Computed values

MnRhZrO5 (space group Cc) | r²SCAN+U | calculated density: 6.10 g/cm^3 | E_compound − E_competing phases: 87 meV per atom
Ba2MnTaO6 (space group P42/mmc) | r²SCAN (remark: not an altermagnet) | maximum spin polarization of the current over all directions: 0.00 % | maximal altermagnetic spin-splitting energy: 0.00 eV | mean altermagnetic band splitting: 0.000 eV
WRe3 (space group P42/mmc), (201) surface | r²SCAN | γ_surf: 3.40 J/m^2
GeV2O7 (space group C2/c) | r²SCAN+rVV10 | theoretical smallest direct band-gap energy E_g,dir: 1.99 eV
Na2ZnOF2 (space group Cmc21) | DD-r²SCANH with spin-orbit coupling | theoretical E_gap: 7.01 eV
SrMo2O6 (space group Fm-3m) | r²SCAN | formation energy per atom: -2.48 eV per atom
SrYCuFeO5 (space group P4/nmm) | r²SCAN+U | theoretical smallest direct band-gap energy E_g,dir: 1.27 eV
K4CaCr3F12 (space group R-3) | r²SCAN+rVV10 | formation energy per atom: -3.11 eV per atom
Zr3Ta2N4(10-10) (space group P63/mmc) | PBEsol | work function φ: 3.75 eV
NiPt (space group R-3m) | r²SCAN | formation energy per atom: -0.11 eV per atom; vs lab value: NiPt (P4/mmm): formation enthalpy = -19 kJ/mol (298 K, calorimetry)
ordered Ba0.4Sr0.6O (space group P-3m1) | r²SCAN | calculated density: 5.47 g/cm^3 | E_compound − E_competing phases: 22 meV per atom | cohesive energy E_c: 5.23 eV per atom
Er(OH)Se (space group C2/m) | r²SCAN+rVV10 (remark: 4f moments left out) | magnetization M: 0.00 μB per atom
alpha-Bi2Mo3O12 | r²SCAN+rVV10 | formation energy per atom: -1.95 eV per atom
In2MoO5 (space group Pnma) | r²SCAN+U | formation energy per atom: -1.90 eV per atom
Mn3AlC (space group Pm-3m), double counting: fixed, bands: r2scan, kelvin: 600 | r²SCAN+DMFT at 600 K with a fixed double counting, paramagnetic | paramagnetic DMFT band gap: 0.0 eV | maximum persistent local moment μ_loc (one Cartesian component, paramagnetic DMFT): 1.64 μ_B | largest equal-time local moment along one axis in DMFT: 2.48 μ_B
CuMgCoO3 (space group P21/m) | r²SCAN+U | volume: 9.9 Å³/atom
Ta6Co6Si (space group P63/mmc) | r²SCAN | magnetization M: 0.00 μB per atom
TiTcO4 (space group I41md) | r²SCAN | theoretical E_gap: 0.50 eV
Mn4Cu (space group I4/mmm) | r²SCAN | magnetization M: 0.00 μB per atom
NaLiRuNbO6 (space group Pc) | r²SCAN | rigidity modulus: 75 GPa | Young's modulus of elasticity: 188 GPa
GeSi2P4 (space group C2/m) | r²SCAN+rVV10 | magnetization M: 0.00 μB per atom
Ru2VO4F2 (space group P21/c) | r²SCAN+U | volume: 10.8 Å³/atom
Ca2CuO3 (space group Immm) | r²SCAN+U | rigidity modulus: 71 GPa | Young's modulus of elasticity: 179 GPa
Sr2CdO2I2 (space group P21/c) | r²SCAN+rVV10 | rigidity modulus: 20 GPa | Young's modulus of elasticity: 53 GPa
MgSb2SiTe6 (space group R-3m) | r²SCAN+rVV10 | calculated density: 5.91 g/cm^3 | E_compound − E_competing phases: 108 meV per atom | cohesive energy E_c: 2.93 eV per atom | DOS at the Fermi level: 0.18 per eV per atom
SrI2 (space group Pnnm) | r²SCAN | volume: 47.8 Å³/atom; vs lab value: SrI2 (Pbca): volume = 41.18 Å³/atom (diffraction)
FePdSi (space group Pnma) | r²SCAN | volume: 13.0 Å³/atom
HfO(NO3)2 (space group Pnma) | r²SCAN+rVV10 | formation energy per atom: -1.31 eV per atom
La3O4 (space group R-3m) | r²SCAN | calculated density: 6.45 g/cm^3 | E_compound − E_competing phases: 16 meV per atom | cohesive energy E_c: 6.80 eV per atom | DOS at the Fermi level: 0.10 per eV per atom
CrRuPt4 (space group Pmmm) | PBEsol | formation energy per atom: -0.13 eV per atom
Co2MnO5(OH) (space group Cm) | r²SCAN+rVV10 | rigidity modulus: 102 GPa | Young's modulus of elasticity: 259 GPa
ordered Ba1.5Sr0.5CuSe2 (space group P1) | r²SCAN | calculated density: 5.18 g/cm^3 | E_compound − E_competing phases: 63 meV per atom | cohesive energy E_c: 4.43 eV per atom | DOS at the Fermi level: 0.06 per eV per atom